{"formula": "MgO", "sg": "Fm-3m, no. 225", "case": "vanadium substituting for magnesium, 1-in-27 replacement", "xc": "r²SCAN+D3(BJ)", "total spin magnetic moment of the cell [μB]": 3, "largest local magnetic moment (spin contribution) [μB]": 2.356}
{"formula": "Nb3Rh7", "sg": "P-1, no. 2", "case": "neutral nitrogen at an interstitial site, 30 atoms per supercell", "xc": "r²SCAN+D3(BJ)-ATM", "average DOS within approximately ±0.4 eV of the Fermi level [states/eV per atom]": 0.629}
{"formula": "Ge3SeTe2", "sg": "P3m1", "case": "(11-20) surface, 6.1 Å film", "xc": "LAK", "EA [eV]": 4.19}
{"formula": "SrMg2PtGa", "sg": "I4mm", "case": "(100) surface, 8.7 Å film", "xc": "DFT-HSE06", "E_vac − E_F [eV]": 3.36}
{"formula": "Cs2UI6", "sg": "P-3m1, no. 164", "xc": "DFT-HSE06", "largest local magnetic moment (spin contribution) [μB]": 2.012}
{"formula": "HfZrCN", "sg": "P3m1, no. 156", "xc": "MS-PBEl", "average DOS within approximately ±0.4 eV of the Fermi level [states/eV per atom]": 0.221}
{"formula": "Bi4As2S3", "sg": "P-3m1, no. 164", "xc": "HSE06+D3(BJ)", "calculated width of the largest electronic gap close to E_F [eV]": 0.888, "calculated energy separation between the highest filled and lowest empty states [eV]": 0.888}
{"formula": "Ba2CuGe3", "sg": "Fmmm", "case": "neutral Ba vacancy (next to 2 Cu and 10 Ge), 24-atom cell", "xc": "HSE12s", "average DOS within approximately ±0.4 eV of the Fermi level [states/eV per atom]": 0.346}
{"formula": "Cs2HfCl4Br2(100) surface", "sg": "C2/m, no. 12", "case": "t_film = 19.1 Å", "xc": "DFT-HSE06", "calculated band gap [eV]": 5.04}
{"formula": "Ta4VGe3(101) surface", "sg": "I4/mcm, no. 140", "case": "t_film = 11.1 Å", "xc": "r²SCAN+SOC", "remark": "doubtful: it includes the strain energy of another functional's geometry", "surface energy γ [J/m²]": 2.04}
{"formula": "TiPt3SSe7", "sg": "Cm, no. 8", "case": "neutral selenium-site vacancy (site 3 of 7), supercell size: 24 atoms, reference: pure elements", "xc": "SevenNet-0+D3(BJ) (machine-learned potential)", "E_f [eV]": 1.05}
{"formula": "ordered Sn0.4Ge0.3Si0.3", "sg": "Cm, no. 8", "case": "neutral silicon-site vacancy (site 1 of 3), 30 atoms per supercell", "xc": "DFT-PBEsol", "average DOS within approximately ±0.4 eV of the Fermi level [states/eV per atom]": 0.250}
{"formula": "Pd7Au6Sn3", "sg": "P4/mmm", "case": "neutral Sn vacancy (next to 12 Pd), 32-atom cell", "xc": "DFT-PBEsol", "average DOS within approximately ±0.4 eV of the Fermi level [states/eV per atom]": 0.432}
{"formula": "HgP2(100) surface", "sg": "Pna21, no. 33", "case": "t_film = 19.6 Å", "xc": "DFT-HSE06", "EA [eV]": 3.24}
{"formula": "ScAl2B3N6", "sg": "Cm, no. 8", "case": "tin substituting for aluminum (site 2 of 2), 1-in-6 replacement", "xc": "DFT (LDA)", "total spin magnetic moment of the cell [μB]": 1, "largest local magnetic moment (spin contribution) [μB]": 0.432}
{"formula": "ordered ZnSe0.2Te0.8(100) surface", "sg": "I-4m2, no. 119", "case": "t_film = 8.5 Å", "xc": "DFT-r2SCAN", "ionisation energy [eV]": 5.47}
{"formula": "FeCo4Ni8(110) surface", "sg": "C2/m, no. 12", "case": "t_film = 9.5 Å", "xc": "DFT-HSE06", "remark": "doubtful: the cells may be in different spin or electronic states, so their differences needn't come from the stated change", "average DOS within approximately ±0.2 eV of the Fermi level [states/eV per atom]": 0.220, "spin polarisation of the electronic states near the Fermi level [%]": -8.16, "largest local magnetic moment (spin contribution) [μB]": 3.384}
{"formula": "ZrMoSe4", "sg": "Cm", "case": "sheet, 2 layers", "xc": "DFT-r2SCAN", "remark": "doubtful", "ionisation energy [eV]": 5.98}
{"formula": "ScZrBi(001) surface", "sg": "P4/nmm, no. 129", "case": "t_film = 7.9 Å", "xc": "DFT-HSE06", "calculated band gap [eV]": 0.00}
{"formula": "LiScPdSn(110) surface", "sg": "F-43m, no. 216", "case": "t_film = 11.4 Å", "xc": "DFT-r2SCAN", "E_vac − E_F [eV]": 2.86}
{"formula": "PtAu", "sg": "Cmmm", "case": "(100) surface, 8.3 Å film", "xc": "WC", "calculated band gap [eV]": 0.00, "experiment": "bulk Au0.5Pt0.5 (alloy): band gap 0 eV (metallic, no gap)"}
{"formula": "ordered GaP0.5As0.5", "sg": "R3, no. 146", "case": "mercury substituting for gallium (site 3 of 4), 6.25% Hg doping", "xc": "LMBJ", "calculated width of the largest electronic gap close to E_F [eV]": 0.240, "calculated energy separation between the highest filled and lowest empty states [eV]": 0.000, "experiment": "undoped GaP0.5As0.5 (alloy, F-43m): band gap 2.0 eV (300 K)"}
{"formula": "Mn3CdGe2", "sg": "P6/mmm, no. 191", "xc": "HISS", "average DOS within approximately ±0.4 eV of the Fermi level [states/eV per atom]": 0.481, "spin polarisation of the electronic states near the Fermi level [%]": -34.69, "largest local magnetic moment (spin contribution) [μB]": 4.225}
{"formula": "SrLa4Pt4", "case": "(100)-cut slab, thickness: approx. 10 Å, indexing: ordered cell, substitution: Sc for outermost La", "xc": "DFT-HSE06", "average DOS within approximately ±0.2 eV of the Fermi level [states/eV per atom]": 0.589}